{"formula": "millerite (NiS)", "sg": "R3m", "xc": "HSE06+D3", "remark": "D3 may have made this false", "volume per atom [Å^3/atom]": 14.2, "lab value": "volume 14.02 Å³/atom (diffraction)"}
{"formula": "ilmenite NiTiO3", "sg": "R-3", "xc": "revTPSS", "a-axis length [angstrom]": 5.034, "lattice parameter c [angstrom]": 13.706, "lab value": "a = 5.037, c = 13.803 Å (diffraction)"}
{"formula": "titanium tin carbide MAX phase", "sg": "P63/mmc", "xc": "HSE06+D3", "volume per atom [Å^3/atom]": 14.0}
{"formula": "MgO (magnesium oxide)", "xc": "RPBE", "G_iso [GPa]": 109, "isotropic Young's modulus [GPa]": 259, "polycrystalline Poisson's ratio ν": 0.189, "elastic modulus C11 [GPa]": 243, "elastic modulus C12 [GPa]": 86.6, "elastic modulus C13 [GPa]": 86.6, "lab value": "shear modulus 128 GPa (cubic, polycrystal, 293 K), Young's modulus 310 GPa (at room temperature, on a single crystal), Poisson's ratio 0.18 (rock salt, 293 K), C11 286 GPa (single crystal, 298 K, adiabatic), C12 95 GPa (cubic, single crystal, 298 K)"}
{"formula": "TlCl", "sg": "Pm-3m", "xc": "r2SCAN-L", "TO(Γ) frequency [cm^-1]": 48.8, "lab value": "zone-centre TO phonon 62.8 cm⁻¹ (infrared absorption maximum)"}
{"formula": "Ca2Ta2O7 (calcium pyrotantalate)", "sg": "C2", "xc": "PBE0", "calculated minimum direct band gap [eV]": 5.79}
{"formula": "NdN", "sg": "Fm-3m", "xc": "LDA", "volume per atom [Å^3/atom]": 16.3, "lab value": "volume 16.87 Å³/atom (diffraction)"}
{"formula": "apatite calcium fluoride phosphate", "xc": "r2SCAN, at 300 K with vibrations", "volume per atom [Å^3/atom]": 12.6, "lab value": "volume 12.55 Å³/atom (diffraction)"}